Calculated properties

r2SCAN meta-GGA run on BeO (beryllium monoxide) (space group No. 216) finished: atomic volume = 7 Å^3/atom [experimental value: BeO (P63mc): volume 6.90 Å³/atom (diffraction)]
DFT-LDA run on ZnC2N2S2 (space group No. 12) finished: theoretical smallest direct gap = 3.243 eV
HSE06 hybrid DFT run on CuAuSn (space group No. 139), +0.5% equibiaxial strain in (001) finished: N(E) within ~0.2 eV of EF = 0.247 states/eV per atom, strain energy = 0.443 meV/atom, ⟨σ∥⟩ (tension positive) = 0.801 GPa
DFT (PBEsol) run on CuAl3As2Se2 (space group No. 115) finished: bulk modulus B = 73 GPa
DFT (PBEsol) run on ordered Mg0.5Zn0.5O (space group No. 166), uniaxial strain ∥ [0001]: +1.6% finished: strain energy = 1.818 meV/atom, uniaxial stress σ (positive in tension) = 4.420 GPa
DFT-LDA run on ZnMnSn (space group No. 129), with the lattice vectors of MgMnSn finished: magnetic moment per atom = 1.1 μB per atom
DFT (PBEsol) run on ordered Mg0.5Cd0.25Zn0.25Se0.5S0.5 (space group No. 5) finished: min. optical phonon freq. at Γ (imag. as negative) = 65.08 1/cm, one-third of the trace of the high-frequency dielectric tensor = 5.535, static refractive index n(0) averaged over directions = 2.353
SCAN run on LuTaO4 (space group I-4m2) finished: atomic volume = 14 Å^3/atom [experimental value: LuTaO4 (P2/c): volume 11.92 Å³/atom (diffraction)]
SevenNet-0+D3(BJ) (machine-learned potential) run on β-TaNO (space group No. 14) finished: atomic volume = 11 Å^3/atom [experimental value: volume 10.66 Å³/atom (diffraction)]
HSE06 hybrid DFT run on K3NbS4 (space group No. 217) finished: theoretical band-gap energy = 3.1 eV
PET-OMat-S (machine-learned potential) run on Lu3GaC (space group No. 221) finished: E_form = -0.6 eV atom⁻¹
HSE06 hybrid DFT run on RbSnAs (space group No. 156) finished: θD^el = 188.2 K